Benchmark for C24H16O4 (C2)

Volume. Calculations give 8.99 Å³/atom with r2SCAN+rVV10. Experiment gives 9.65 Å³/atom (296 K, diffraction).